DFT results

According to PBE, LiTcO4 [P63mc] has an energy of formation of -1.74 eV per atom.
At the r²SCAN+U level, LaCoO3 [Imma] shows a volume of 11.5 Å³ per atom. In experiments on LaCoO3 (Pm-3m), the volume is 11.15 Å³/atom (diffraction).
According to PBE, Mn2SeS [R-3m] has a net moment of 0.00 μB per atom.
At the PBE0 level, RbK3Cl4 [Im-3m] shows a volume of 28.5 Å³ per atom.
At the PBE level, La2MnGaO6 [P21/c] shows a net moment of 0.00 μB per atom.
At the r2SCAN level, Li2RuRh3Ga2 [Pn-3m] shows a calculated band gap of 0.00 eV.
According to HSE06, Hg4AsSeI [R3m] has a calculated band gap of 1.80 eV.
According to HSE06, Rb3LaF6 [P-31c] has a calculated least direct gap of 7.89 eV.